DFT results

HSE gives Ag1 Nb1 Rb2 Se4 [Fddd] a calculated VBM–CBM gap of 2.6 eV.
G0W0 with spin-orbit coupling gives PbAl2O4 [Ama2] a calculated VBM–CBM gap of 6.1 eV.
HSE predicts that orthorhombic Na$_2$CuP [Cmcm, #63] has a calculated VBM–CBM gap of 1.3 eV.
r²SCAN predicts that orthorhombic Bi$_2$TiO$_5$ [Cmc2$_1$, #36] has a calculated VBM–CBM gap of 3.1 eV.
DD-r²SCANH with spin-orbit coupling gives monoclinic Cu$_2$CdSiTeSe$_3$ [Cm, #8] a calculated VBM–CBM gap of 1.3 eV.
HSE gives monoclinic KSbS$_2$ [C2/c, #15] a calculated VBM–CBM gap of 2.2 eV. Experimentally, it has a band gap of 1.67 eV (polycrystal, 300 K, database entry flagged as not calculated).
HSE gives tetragonal Sm$_2$O$_2$Te [I4/mmm, #139] (remark: 4f levels left out) a calculated VBM–CBM gap of 2.1 eV.
r²SCAN predicts that Gd(SeO3)Cl [Pnma] has a calculated VBM–CBM gap of 4.4 eV.
HSE gives BiInTe [Pnma] a calculated VBM–CBM gap of 1.0 eV.
DD-r²SCANH with spin-orbit coupling gives trigonal Sb$_3$TeI$_4$Cl$_3$ [P3m1, #156] a calculated VBM–CBM gap of 2.2 eV.
r²SCAN+rVV10 gives Sr3Cu2Sc2O5S2 [I4/mmm] a calculated VBM–CBM gap of 2.3 eV. Experiment gives Sr3Cu2Sc2O5S2 (I4/mmm) a band gap of 3.14 eV (undoped).
HSE gives tetragonal InMo$_4$O$_6$ [P4/mbm, #127] a calculated VBM–CBM gap of 0.0 eV.
r²SCAN predicts that orthorhombic PrMoN$_2$ [Pnma, #62] (remark: 4f levels left out) has a calculated VBM–CBM gap of 0.0 eV.
GW (G₀W₀@r²SCAN) gives BiRuSe [P21/c] (start: r²SCAN) a calculated VBM–CBM gap of 0.7 eV.
HSE predicts that triclinic NiTi$_7$(CO$_3$)$_{16}$ [P$\bar{1}$, #2] has a calculated VBM–CBM gap of 2.4 eV.
GW (G₀W₀@r²SCAN) gives wolframite-type ScNbO$_4$ (start: r²SCAN) a calculated VBM–CBM gap of 5.5 eV. As measured, it has a band gap of 4.8 eV (monoclinic wolframite-type, powder, UV-vis diffuse reflectance).
an optimally tuned hybrid with spin-orbit coupling predicts that BaAg2SiS4 [I222] has a calculated VBM–CBM gap of 2.5 eV. In the lab, BaAg2SiS4 (I-42m) shows a band gap of 2.32 eV (powder, diffuse reflectance).
r²SCAN+U gives monoclinic Y$_2$MnFeO$_6$ [P2$_1$/c, #14] a calculated VBM–CBM gap of 1.2 eV.
r²SCAN predicts that orthorhombic Nb$_3$C$_2$ [Immm, #71] has a calculated VBM–CBM gap of 0.0 eV.
DD-r²SCANH with spin-orbit coupling gives monoclinic CaInO$_2$Cl [C2/m, #12] a calculated VBM–CBM gap of 5.9 eV.
HSE gives orthorhombic Cd$_{12}$Zn$_3$NiTe$_{16}$ [Fmm2, #42] a calculated VBM–CBM gap of 1.4 eV.
OFR2 predicts that L10 NiPt [P4/mmm, #123] has a calculated VBM–CBM gap of 0.0 eV. Experimentally, Pt0.5Ni0.5 (alloy, disordered fcc, Fm-3m) has a band gap of 0 eV (a metal, no gap).
r²SCAN predicts that orthorhombic CsCdAuS$_2$ [Cmme, #67] has a calculated VBM–CBM gap of 2.6 eV. In experiments on CsCdAuS2 (orthorhombic), the band gap is 3.06 eV.
r²SCAN+rVV10 gives barite-type KClO$_4$ a calculated VBM–CBM gap of 6.8 eV. Experiment gives it a band gap of 6.0 eV (approximate value).
HSE gives triclinic Sr$_{24}$FeIr$_7$O$_{48}$ [P$\bar{1}$, #2] a calculated VBM–CBM gap of 0.3 eV.
r²SCAN predicts that orthorhombic GdTeI [Pmmn, #59] has a calculated VBM–CBM gap of 1.8 eV.
HSE gives monoclinic Ge$_5$Te$_6$ [C2/m, #12] a calculated VBM–CBM gap of 0.0 eV.
revTPSS predicts that cubic Zr$_3$Zn$_2$O [P4$_1$32, #213] has a calculated VBM–CBM gap of 0.0 eV.
r²SCAN+rVV10 gives SbTe2F6 [P-1] a calculated VBM–CBM gap of 0.8 eV.
HSE predicts that rhombohedral BiAlO$_3$ [R3c, #161] has a calculated VBM–CBM gap of 4.2 eV.
r²SCAN+rVV10 gives orthorhombic YNiGa [Pnma, #62] a calculated VBM–CBM gap of 0.0 eV.
GGA-PBEsol predicts that tetragonal KSrTa$_2$O$_6$ [P4/mmm, #123] has a calculated VBM–CBM gap of 0.0 eV.